Q: What does HSE06 give for a (0001)-oriented surface of 4H-Ge (film thickness: 13.2 Å, termination: H)?
A: The theoretical band-gap energy is 0.93 eV.

Q: What does PET-OMAD-S (machine-learned potential) give for Bi substituting for Pb in Li3Pb in Fm-3m (1 in 8)?
A: The substitution energy is -0.74 eV.

Task: estimate the PBE+D3(BJ) result for a two-dimensional (2D) nanosheet of 2H-VS2 in P63/mmc (4-layer).
Answer: magnetization M 0.28 Bohr magnetons per atom

Task: estimate the HSE06@PBE result for a (001)-oriented surface of scheelite HfGeO4 (5.3 Å thick layer).
Answer: theoretical band-gap energy 4.95 eV

Task: estimate the LAK result for a two-dimensional (2D) nanosheet of In12TeSe10S (remark: doubtful).
Answer: E_vac − E_CBM 3.77 eV

Task: estimate the GLLB-SC result for MgCdZn2Te4 in Cm.
Answer: orientationally averaged effective hole mass (harmonic average) 0.269 m_e

Task: estimate the HSE06@PBE result for a (11-20)-oriented surface of Cd2ZnTe3 in P3m1 (9.2 Å thick layer).
Answer: theoretical lowest direct bandgap 2.120 eV

Q: What does PBE+D3 give for a neutral K vacancy in ordered Cs0.25K0.75Cl in Pm-3m (32-atom supercell)?
A: The total spin magnetic moment of the cell is 0.973 μ_B and the maximum spin magnetic moment on a single atom is 0.075 μ_B.

Q: What does MACE-MPA-0 (machine-learned potential) give for N replacing C in Si5C in I-4m2 (on 1 of 5 sublattice sites) (remark: doubtful: it relaxed to a cell whose proportions differ from the given one's by over 8%)?
A: The substitution energy is -0.63 eV.

Task: estimate the PBE result for B replacing C (next to 2 Mo, 1 Nb and 3 Zr) in Zr2NbMoC4 in P-1 (on 1 of 16 sublattice sites).
Answer: lattice parameter along the a axis 3.218 Å, length of lattice vector b 5.575 Å, unit-cell edge length c 5.608 Å, average bond length at the dopant site (6 nearest neighbors) 2.309 Å and change in average atomic volume 0.540 %

Q: What does LAK give for the (001) surface of galena (PbS) in Fm-3m (8.8 Å film) (remark: doubtful: it includes the strain energy of another functional's geometry)?
A: The surface energy σ is 0.27 J/m2.

Q: What does HSE06@PBE give for a (11-20)-oriented surface of w-BN (8.9 Å thick layer)?
A: The ionization energy is 7.52 eV.

Task: estimate the LDA result for the (11-20) surface of InAlAsSb in P3m1 (13.0 Å film).
Answer: E_vac − E_CBM 4.24 eV

Task: estimate the PET-OMat-S (machine-learned potential) result for RuCo3Ni2 in Pmmm (remark: without LO-TO splitting).
Answer: highest-frequency Γ mode without LO–TO splitting 247 cm^-1

Q: What does PBEsol give for the (010) surface of TlBiCl4 in Cmmm (20.2 Å film)?
A: The theoretical lowest direct bandgap is 1.710 eV.

As measured, bulk SnSb (phase not stated) has a band gap of 0 eV (a metal, no gap).
Q: What does PBEsol give for a (001)-oriented surface of rock-salt SnSb (12.2 Å thick layer)?
A: The theoretical band-gap energy is 0.00 eV.

Q: What does PW91 give for a (101)-oriented surface of tetragonal YBa2Cu3O6 (7.4 Å thick layer)?
A: The DOS within ~0.2 eV of EF is 0.590 states/eV per atom.

Q: What does SevenNet-0+D3(BJ) (machine-learned potential) give for a (100)-oriented surface of tetragonal ZrOS in P4/nmm (3.6 Å thick layer)?
A: The surface energy σ is 0.72 J/m2.

Task: estimate the PBE0@PBE result for the (010) surface of Ge2N2O in Cmc21 (5.8 Å film).
Answer: theoretical band-gap energy 3.50 eV

Q: What does PBEsol give for a neutral O vacancy (next to 2 Ta) in TaAsO5 in P4/nmm (28-atom supercell)?
A: The theoretical largest gap near EF is 2.327 eV and the theoretical electronic gap between occupied and empty levels is 0.000 eV.

Q: What does PBEsol give for a (10-10)-oriented surface of LuSc2N3 in P-3m1 (8.4 Å thick layer)?
A: The mean distance to the closest neighbouring atom is 2.080 Å, the vertical distance between the film's topmost and bottommost nuclei is 6.904 Å and the shortest interatomic distance is 1.970 Å.

Task: estimate the PBE result for a (100)-oriented surface of CoPdSi2 in P21 (13.9 Å thick layer).
Answer: work function 4.65 eV

Q: What does PBEsol give for a (100)-oriented surface of TaWGe4 in Cmmm (9.4 Å thick layer)?
A: The DOS within ~0.2 eV of EF is 0.635 states/eV per atom.

Q: What does PBE give for ordered Si0.5Ge0.5 in Cmc21?
A: The mean atomic volume is 22.1 Å³/atom.

Task: estimate the PBEsol result for N replacing O (site 4 of 4) in Bi2TiWO8 in C2 (12.5% N substitution).
Answer: theoretical largest gap near EF 1.200 eV and theoretical electronic gap between occupied and empty levels 0.530 eV

Task: estimate the PET-OMat-S (machine-learned potential) result for Cu replacing Co in CoP3 in Im-3 (on 1 of 8 sublattice sites).
Answer: substitution energy 2.47 eV

Measurements on Mo (Im-3m) find a volume of 15.57 Å³/atom (diffraction).
Q: What does r²SCAN give for Mo in Im-3m?
A: The mean atomic volume is 15.6 Å³/atom.

Task: estimate the PBEsol result for In replacing Sn (site 2 of 2) in NASICON-type RbSn2P3O12 (on 1 of 4 sublattice sites).
Answer: total spin magnetic moment of the cell 1 μ_B and maximum spin magnetic moment on a single atom 0.060 μ_B

Task: estimate the RPBE result for a (111)-oriented surface of α-Li2O (10.5 Å thick layer) (remark: doubtful).
Answer: theoretical lowest direct bandgap 3.540 eV

Task: estimate the LDA result for CaHfSi2 in Amm2.
Answer: N(EF) 0.429 states/eV per atom, average electron speed at the Fermi level 4.593 10⁵ m/s, Hill shear modulus 69.85 GPa, E_Hill 171.6 GPa, Poisson's ratio from the Hill-averaged bulk and shear moduli 0.228 and polycrystalline longitudinal elastic wave velocity vl 5.691 km/s

Q: What does PET-MAD-S 1.6 (machine-learned potential) give for TiNbCN in P4/mmm?
A: The enthalpy of formation is -1.27 eV atom⁻¹.

Task: estimate the PBE result for the (100) surface of YTaGa6 in I4mm (6.0 Å film).
Answer: surface energy σ 1.12 J/m2